CsKTeCl6 (F-43m) / PET-OMAD-S+D3(BJ) (machine-learned potential) / formation energy -1.44 eV/atom
GeHf5N8 (I-4) / PBE / lattice constant a 7.568 Å / lattice constant c 7.252 Å
scheelite-type barium tungstate / PBEsol / formation energy -2.70 eV/atom; vs observed: formation enthalpy -407.7 kcal/mol (298 K)
Be₃ZnS₂Se₂ (R3m) / PBE+U / hole mass (harmonic mean over directions) 0.450 m_e
TiSn3S4Se4 (C2/m) / PBEsol (remark: doubtful: the average over energy may be far from the value at the Fermi level itself, and can even change the other way) / density of states within about 0.4 eV of the Fermi level 0.311 states/eV per atom
SnSi5 (Imm2), (010) surface, 5.9 Å film, hydrogen-capped / PBEsol / theoretical band gap 1.04 eV
Ba₂HfZrO₆ (P4/mmm) / PW91 / elastic constant C44 91.89 GPa
2H-germanium, (112̄0) slab, hydrogen-terminated film, 8.1 Å thick / HSE06 / theoretical smallest direct gap 2.260 eV
GaBNSb (R3m), (112̄0) slab, 7.0 Å thick / PBEsol / mean distance to the nearest neighbour 1.781 Å / distance between the film's outermost nuclei 6.147 Å / shortest distance between two atoms 1.408 Å
ordered AlP₀.₅As₀.₅ (R3̄m), (112̄0) slab, 5.5 Å thick / r2SCAN / work function 4.74 eV
ScTlS₂ (P6₃/mmc), (112̄0) slab, 5.6 Å thick / r2SCAN / electron affinity 3.06 eV
PtSTe (P3m1), Bi substituting for Te, 1 in 9 / LDA / density of states within about 0.4 eV of the Fermi level 0.268 states/eV per atom
NiSi (Pmmn) / SevenNet-l3i5 (machine-learned potential) (remark: doubtful: it relaxed to a cell whose proportions differ from the given one's by over 8%) / formation energy -0.46 eV/atom; vs observed: NiSi (Pnma): formation enthalpy -20.6 kcal/mol (298 K)
fcc copper, (110) slab, 3.8 Å thick / PBE+D3(BJ) / theoretical band gap 0.00 eV; vs observed: bulk Cu (Fm-3m): band gap 0 eV (a metal, no gap)
2H-WSSe, isolated sheet, 3 layers thick / LDA (remark: doubtful) / electron affinity 3.62 eV
LiMgVO₄ (Cmcm) / CHGNet 0.3.0 (machine-learned potential) / volume 11.2 Å³/atom; vs observed: volume 10.80 Å³/atom (293 K, diffraction)
SnGe₂N₄ (P2₁/m) / r2SCAN / energy of mixing from Ge3N4 and Sn3N4 in the P63/m structure 38.41 meV/atom
Nb₆AsP₅ (Imm2), (010) slab, 10.1 Å thick / PBEsol / density of states within about 0.2 eV of the Fermi level 0.531 states/eV per atom
AlN (aluminum nitride) (F4̄3m), Cd incorporated on the Al sublattice, site fraction 1/27 / r2SCAN / lattice constant a 4.393 Å / mean distance from the doped site to its 4 nearest neighbours 2.153 Å / change in volume per atom 1.760 %
half-Heusler HfNiSn (F-43m) / PBE / volume 19.1 Å³/atom; vs observed: volume 18.77 Å³/atom (diffraction)
ordered Mg₂Si₀.₅Ge₀.₅ (P4/mmm), (101) slab, 14.5 Å thick / LDA / electron affinity 3.15 eV
TaWSe₂Te₂ (P3m1), I incorporated on the Te sublattice (next to 3 W), x_I = 12.5% / revTPSS / density of states within about 0.4 eV of the Fermi level 0.463 states/eV per atom
CsLaNF (R3m) / PET-MAD-S 1.6+D3(BJ) (machine-learned potential) (remark: without LO-TO splitting) / highest zone-center phonon frequency 388 cm-1
ordered W₀.₅Mo₀.₅Pt (Pmm2) / rSCAN / formation energy -0.29 eV/atom